First-principles data

| compound | space group | system | functional | result | experiment |
|---|---|---|---|---|---|
| niobium arsenide | No. 109 | same cell size and shape as NbP | MACE-MPA-0+D3(BJ) (machine-learned potential) | isotropic shear modulus μ (Hill approximation) 135.2 GPa; Young's modulus E in the Hill approximation 358.9 GPa; c11 548.4 GPa; c12 313.2 GPa; c13 267.7 GPa; c33 389.2 GPa | - |
| ZrScAuGa | No. 216 | - | PET-OMat-S (machine-learned potential) | isotropic shear modulus μ (Hill approximation) 18.26 GPa; Young's modulus E in the Hill approximation 51.62 GPa; c11 105.0 GPa; c12 97.13 GPa; c44 43.82 GPa; ν (Hill average) 0.414 | - |
| PtSTe | No. 216 | - | CHGNet 0.3.0 (machine-learned potential) | isotropic shear modulus μ (Hill approximation) 10.33 GPa; Young's modulus E in the Hill approximation 27.96 GPa; c11 46.33 GPa; c12 24.54 GPa; c44 9.96 GPa; ν (Hill average) 0.353 | - |
| InGaAlP3 | P3m1 | on the lattice of InGaAlAs3 | GGA-PBEsol | isotropic shear modulus μ (Hill approximation) 38.44 GPa; Young's modulus E in the Hill approximation 89.81 GPa; c11 99.79 GPa; c12 19.69 GPa; c13 13.83 GPa | - |
| Zr4Nb2CN5 | No. 6 | - | SevenNet-l3i5 (machine-learned potential) | isotropic shear modulus μ (Hill approximation) 116.8 GPa; Young's modulus E in the Hill approximation 302.4 GPa | - |
| Mn5Pt2Pd3 | P2/m | - | SevenNet-0 (machine-learned potential) | isotropic shear modulus μ (Hill approximation) 36.12 GPa; Young's modulus E in the Hill approximation 100.6 GPa | - |
| ScGaN2 | R-3m | - | SevenNet-0 (machine-learned potential) | isotropic shear modulus μ (Hill approximation) 89.38 GPa; Young's modulus E in the Hill approximation 234.3 GPa; c11 354.5 GPa; c12 153.1 GPa; c13 114.7 GPa; c33 384.7 GPa | - |
| fcc rhodium | - | - | CHGNet 0.3.0 (machine-learned potential) | isotropic shear modulus μ (Hill approximation) 55.71 GPa; Young's modulus E in the Hill approximation 154.4 GPa; c11 271.8 GPa; c12 202.9 GPa; c44 76.85 GPa; ν (Hill average) 0.386 | shear modulus 150 GPa (298 K), Young's modulus 379 GPa (fcc, 293 K), C11 413 GPa (single crystal), C12 194 GPa (fcc, 300 K), C44 184.1 GPa (single crystal, 300 K), Poisson's ratio 0.26 (polycrystal, 295 K) |
| MnPdNi2 | No. 139 | - | SevenNet-0 (machine-learned potential) | isotropic shear modulus μ (Hill approximation) 33.25 GPa; Young's modulus E in the Hill approximation 92.20 GPa; c11 165.1 GPa; c12 140.8 GPa; c13 121.3 GPa; c33 140.3 GPa | - |
| Ag3Cu2NiSn2 | No. 6 | - | PET-OMat-S (machine-learned potential) | isotropic shear modulus μ (Hill approximation) 23.72 GPa; Young's modulus E in the Hill approximation 65.17 GPa | - |
| GaAl2Sb2As | No. 44 | - | PET-OMat-S (machine-learned potential) | isotropic shear modulus μ (Hill approximation) 31.04 GPa; Young's modulus E in the Hill approximation 77.38 GPa; ν (Hill average) 0.246; hardness (Vickers, empirical estimate) 4.687 GPa; speed of sound (longitudinal, polycrystalline) 4.588 km/s; transverse sound velocity v_t of the polycrystalline aggregate 2.662 km/s | - |
| Al2AsSb | R3m | - | PET-OMAD-S (machine-learned potential) | isotropic shear modulus μ (Hill approximation) 31.27 GPa; Young's modulus E in the Hill approximation 79.23 GPa; c11 102.3 GPa; c12 33.64 GPa; c13 31.58 GPa; c33 112.2 GPa | - |